Calculated properties

rev-vdW-DF2 gives ordered W0.25Mo0.75Te2 (Pmm2, #25) (+1.6% biaxial strain in (010), no Poisson relaxation) a computed minimum direct band gap of 0.870 eV.
LDA gives LiZn2InTe4 (I-42m, #121) (external pressure of 0.5 GPa) a computed minimum direct band gap of 1.167 eV.
PBEsol predicts that CsPbI2Br (P4/mmm, #123) (external pressure of 1 GPa) has a computed minimum direct band gap of 1.022 eV.
HSE06@PBE predicts that a sheet of Bi2Se2Te (-1.5% biaxial strain in its plane) has a computed minimum direct band gap of 1.786 eV.
r2SCAN predicts that MgZnSn4O10 (Amm2, #38) (+1% equibiaxial strain in (001)) has a computed minimum direct band gap of 2.115 eV.
HSE06@PBE gives HfZrGe2O8 (P422) (+2.4% biaxial strain in the (001) plane, other dimensions held) a computed minimum direct band gap of 5.536 eV.
HSE06 gives ordered Ge0.25Si0.75O2 (Immm, #71) (+4.5% [010]/[001] shear strain) a computed minimum direct band gap of 5.469 eV.
GLLB-SC gives ordered InP0.5As0.5 (F-43m, #216) a computed minimum direct band gap of 0.683 eV.
SCAN predicts that Sc2Al3GaN6 (P4mm, #99) has a computed minimum direct band gap of 1.165 eV.
HSE06@PBE gives ordered Sn0.5Si0.5O2 (C2, #5) a computed minimum direct band gap of 4.140 eV.
PBE+D3(BJ) predicts that Cd4HgTe5 (I-4) (+2% biaxial strain in the (001) plane) has a computed minimum direct band gap of 0.321 eV. As measured, unstrained Cd4HgTe5 (alloy, F-43m) has a band gap of 1.05 eV (300 K, optical transmission).
HSE06@PBE gives tantalum pentoxide (Pmmn, #59) a computed minimum direct band gap of 4.699 eV. Experimentally, Ta2O5 (Amm2) has a band gap of 4.0 eV (powder, diffuse reflectance).
PBE0 predicts that CuAu-ordered Ga0.5Al0.5As (P-4m2, #115) has a computed minimum direct band gap of 2.474 eV.
GW (G0W0 from PBE) predicts that sodium niobate (R3m, #160) (+1.5% equibiaxial strain in (0001)) has a computed minimum direct band gap of 4.988 eV. In experiments on unstrained NaNbO3 (Pbcm), the smallest direct gap is 4.45 eV (295 K, spectroscopic ellipsometry).
optB88-vdW predicts that Al4N3P (Pm) (+1.5% biaxial strain in the (001) plane) has a computed minimum direct band gap of 0.670 eV.
PBE0 gives iron trigallide (P4_2/mnm, #136) (+1.2% equibiaxial strain in (001)) a computed minimum direct band gap of 2.032 eV.